First-principles data

Compound, Symmetry, Case, observed, Method, Remark, Result
Ti3Ir2NiIn2Al(010) slab, Amm2, 12.6 Å thick film, -, r²SCAN, -, density of states within about 0.2 eV of the Fermi level 0.676 states/eV per atom
Au7AgIn2Sn2, C2/m, "Bi(Sn) defect, sublattice concentration 1/4", -, HSE06, doubtful, substitution energy 0.10 eV
NaMg2AlS4, I-42m, -, -, HSE06, doubtful, hole mass (harmonic mean over directions) 1.808 m_e
Pt5InBi, P4/mmm, "neutral Pt(Bi) defect, cell size N_atoms = 28", -, MVS, -, density of states within about 0.4 eV of the Fermi level 0.540 states/eV per atom
Nb4Mo3Cr, P4/mmm, "(110) surface, 11.2 Å film", -, HSE06, -, work function 4.56 eV
rhombohedral bismuth ferrite, R3c, "B(Fe) defect, sublattice concentration 1/8", -, TASK, -, theoretical widest gap near the Fermi level 2.424 eV; theoretical gap between filled and empty levels 2.424 eV
Ga2Te5, Cmc21, -, "Ga2Te5 (I4/m): smallest direct gap = 1.36 eV (film, optical absorption corrected for scattering)", LDA, -, theoretical band gap 0.76 eV
InCrO2, R-3m, "Tl(In) defect, sublattice concentration 1/7", -, rMS-RPBEl, doubtful: it includes the strain energy of another functional's geometry, substitution energy 0.85 eV
BaPtZn(11-20) slab, P-6m2, 8.8 Å thick film, -, HISS, -, theoretical band gap 0.00 eV
Ba2Pd3AgIn4, C222, "neutral v(Ba) defect, cell size N_atoms = 30", -, HSE06, -, density of states within about 0.4 eV of the Fermi level 0.461 states/eV per atom
Cu3Sn(111) slab, Pm-3m, 8.8 Å thick film, -, SevenNet-l3i5 (machine-learned potential), -, surface energy 0.70 J/m2
LaYRuPd(110) slab, F-43m, 4.9 Å thick film, -, PBEsol, -, density of states within about 0.2 eV of the Fermi level 0.678 states/eV per atom
VN (vanadium nitride), I41md, "(110) surface plane, 4.7 Å thick film", -, r²SCAN+rVV10, -, electron affinity 3.14 eV
Fe9Mo3Co2, Amm2, -, -, EAM (force field), -, shear modulus (Hill average) 82.76 GPa; Young's modulus (Hill average) 218.1 GPa; highest zone-centre vibration of the computed cell 307.9 cm⁻¹; energy of mixing from Fe6Co and Mo6Co in the I4/mmm structure -10.83 meV/atom; Poisson's ratio (Hill average) 0.317; longitudinal speed of sound in a polycrystal 5.952 km/s
GeSeTe, P3m1, "sheet, 4 layers", -, rMS-RPBEl, -, density of states within about 0.2 eV of the Fermi level 0.562 states/eV per atom
RhCu2Al3(11-20) slab, P-3m1, 8.4 Å thick film, -, HSE06, -, work function 4.69 eV
Ba2LaO3, -, "(001) film, about 12 Å thick (on the ordered crystal's own axes), with Sr for the outermost Ba", -, HSE06, -, work function 2.77 eV
Ag2SnSbTe4, P2/m, "Bi(Sb) defect, sublattice concentration 1/4", -, optB88-vdW, -, density of states within about 0.4 eV of the Fermi level 0.336 states/eV per atom
MnFe2PtNi4, Amm2, -, -, HSE06, -, volume 12.4 Å³/atom
Al4PAs2Sb, I-4, -, -, HSE06, -, theoretical band gap 1.70 eV
MgVO2, I41/amd, "Ca(Mg) defect, sublattice concentration 1/8", -, HSE06, -, theoretical widest gap near the Fermi level 2.439 eV; theoretical gap between filled and empty levels 2.439 eV; net spin moment of the cell 0.000 μB; largest spin moment on one atom 2.588 μB
Zr3NbC2N2, P-6m2, "Sb substituting for Nb, 1 in 4", -, PBEsol, -, substitution energy 6.63 eV
Y5Pd4In, P4/mmm, "Sr substituting for Y (14-fold site), 1 in 20", -, r²SCAN, doubtful, substitution energy 0.62 eV
Zr5In3, -, "(110) film, about 8 Å thick ({101} on the underlying tetragonal axes), with Al for the outermost In", -, HSE12, -, density of states within about 0.2 eV of the Fermi level 0.811 states/eV per atom
Mg2Pd9In, P4/mmm, "Ag(In) defect, sublattice concentration 1/4", -, PET-OMat-S (machine-learned potential), -, substitution energy 1.58 eV
Zr4Pd4SnGeSi2, Pm, -, -, HSE06, -, lattice constant a 7.526 Å; lattice constant b 4.342 Å; lattice constant c 7.532 Å; density 7.429 g/cm³; mean distance to the nearest neighbour 2.615 Å; mean distance from Pd to its 8 nearest neighbours 2.661 Å
La4Se3S, Pm-3m, -, -, PBEsol, -, longitudinal speed of sound in a polycrystal 4.506 km/s; transverse speed of sound in a polycrystal 2.420 km/s; elastic Debye temperature 269.5 K
FeCoPt(100) slab, I4mm, 5.3 Å thick film, -, MACE-MPA-0 (machine-learned potential), -, surface energy 1.84 J/m2
SrMg2Sb2O8, P-3, -, -, PBEsol, doubtful, hole mass (harmonic mean over directions) 6.123 m_e
CdHg2STe2, Cmc21, -, -, PET-OMat-S (machine-learned potential), -, bulk modulus 38 GPa
Co4Ni3Pt3, Cmmm, -, -, EAM (force field), -, volume 11.9 Å³/atom
antifluorite dimagnesium carbide(111) slab, -, 15.7 Å thick film, -, GW (G₀W₀@r²SCAN), -, theoretical smallest direct gap 1.708 eV